Relaxed structures from a DFT study of 2H-MoS2 (P63/mmc) with As on 1.56% of the S sites (5.8×10²⁰ cm⁻³); bulk layered crystal, periodic array of neutral dopants, at the undoped r2SCAN+rVV10 lattice

They can include metastable forms, forms that only their symmetry keeps from distorting, and reference structures, such as a clean host or a free molecule. Many lattices were held, and may come from another functional.

A doped cell (1 As, 32 Mo and 63 S atoms), relaxed in r2SCAN+rVV10 on the undoped crystal's lattice:
96
Lattice="0 0 -12.4361 6.3464 -10.9923 0 -6.3464 -10.9923 0" pbc="T T T"
S 0 -18.321 -10.886
S -1.587 -15.572 -10.884
S 1.587 -15.572 -10.884
S -3.173 -12.824 -10.884
S 0 -12.824 -10.884
S 3.173 -12.824 -10.884
S -4.76 -10.076 -10.886
S -1.587 -10.076 -10.884
S 1.587 -10.076 -10.884
S 4.76 -10.076 -10.886
S -3.173 -7.328 -10.884
S 0 -7.328 -10.884
S 3.173 -7.328 -10.884
S -1.587 -4.58 -10.884
S 1.587 -4.58 -10.884
S 0 -1.832 -10.884
Mo 0 -20.153 -9.327
Mo -1.587 -17.404 -9.327
Mo 1.587 -17.404 -9.327
Mo -3.173 -14.656 -9.326
Mo 0 -14.656 -9.326
Mo 3.173 -14.656 -9.326
Mo -4.76 -11.908 -9.327
Mo -1.587 -11.908 -9.326
Mo 1.587 -11.908 -9.326
Mo 4.76 -11.908 -9.327
Mo -3.173 -9.16 -9.327
Mo 0 -9.161 -9.326
Mo 3.173 -9.16 -9.327
Mo -1.587 -6.412 -9.326
Mo 1.587 -6.412 -9.326
Mo 0 -3.664 -9.326
S 0 -18.321 -7.77
S -1.586 -15.573 -7.769
S 1.586 -15.573 -7.769
S -3.173 -12.824 -7.769
S 0 -12.824 -7.768
S 3.173 -12.824 -7.769
S -4.76 -10.076 -7.77
S -1.587 -10.076 -7.769
S 1.587 -10.076 -7.769
S 4.76 -10.076 -7.77
S -3.173 -7.328 -7.769
S 0 -7.328 -7.769
S 3.173 -7.328 -7.769
S -1.587 -4.58 -7.769
S 1.587 -4.58 -7.769
S 0 -1.832 -7.769
As 0 -20.153 -4.853
S -1.587 -17.405 -4.665
S 1.587 -17.405 -4.665
S -3.174 -14.657 -4.665
S 0 -14.658 -4.66
S 3.174 -14.657 -4.665
S -4.76 -11.909 -4.665
S -1.588 -11.907 -4.66
S 1.588 -11.907 -4.66
S 4.76 -11.909 -4.665
S -3.173 -9.16 -4.665
S 0 -9.159 -4.665
S 3.173 -9.16 -4.665
S -1.583 -6.41 -4.669
S 1.583 -6.41 -4.669
S 0 -3.668 -4.669
Mo 0 -18.308 -3.107
Mo -1.591 -15.572 -3.106
Mo 1.591 -15.572 -3.106
Mo -3.175 -12.828 -3.106
Mo 0 -12.824 -3.107
Mo 3.175 -12.828 -3.106
Mo -4.749 -10.082 -3.107
Mo -1.584 -10.073 -3.106
Mo 1.584 -10.073 -3.106
Mo 4.749 -10.082 -3.107
Mo -3.166 -7.324 -3.114
Mo 0 -7.326 -3.111
Mo 3.166 -7.324 -3.114
Mo -1.584 -4.581 -3.111
Mo 1.584 -4.581 -3.111
Mo 0 -1.841 -3.114
S 0 -20.153 -1.58
S -1.599 -17.404 -1.553
S 1.599 -17.404 -1.553
S -3.177 -14.659 -1.553
S 0 -14.658 -1.553
S 3.177 -14.659 -1.553
S -4.766 -11.919 -1.553
S -1.588 -11.908 -1.553
S 1.588 -11.908 -1.553
S 4.766 -11.919 -1.553
S 0 -9.156 -1.553
S -3.167 -9.15 -1.553
S 3.167 -9.15 -1.553
S -1.584 -6.411 -1.555
S 1.584 -6.411 -1.555
S 0 -3.667 -1.555
